Calculated properties

VCd4Na3S8 (space group P-4, No. 81); DFT-r2SCAN; ΔHf: -0.9 eV per atom
SnAu2 (space group Cm, No. 8), no spin; DFT-r2SCAN; ΔHf: 0.0 eV per atom
Bi4O6S4 (space group P-1, No. 2); r2SCAN+rVV10; ΔHf: -1.1 eV per atom
Be3P2 (space group P-421m); SCAN; ΔHf: -0.3 eV per atom
SrHfB2O6 (space group R3, No. 146); PBE0; ΔHf: -3.1 eV per atom
V2O5 (vanadium pentoxide) (space group P4/nmm, No. 129); r2SCAN+U+rVV10; ΔHf: -2.3 eV per atom; vs expt.: V2O5 (Pmmn): formation enthalpy = -1551 kJ/mol (powder, 298 K, standard enthalpy quoted from the CRC Handbook)
Be4SrBaP4 (space group Cmmm, No. 65); DFT-r2SCAN; ΔHf: -0.8 eV per atom
MnGaN2 (space group I-42d); DFT-r2SCAN; ΔHf: -0.4 eV per atom
Ni4Mn3Ge (space group P4/mmm, No. 123); DFT-r2SCAN; ΔHf: -0.3 eV per atom
NbLaSrO5 (space group Pna21, No. 33), no spin; DFT-r2SCAN; ΔHf: -3.3 eV per atom
Al5GeV3SiO16 (space group P1, No. 1); DFT-HSE06; ΔHf: -2.8 eV per atom
Cd2Zn5FeSnS9 (space group Cm); DFT-r2SCAN; ΔHf: -0.8 eV per atom
FeZnO2 (space group Pna21, No. 33); r2SCANh; ΔHf: -1.5 eV per atom
GaNiF5 (space group C2, No. 5); r2SCAN+U; ΔHf: -2.6 eV per atom
Ti5K2Te8 (space group Pm, No. 6); DFT-r2SCAN; ΔHf: -0.9 eV per atom
BaMnIrO6 (space group P-31c); DFT-r2SCAN; ΔHf: -1.8 eV per atom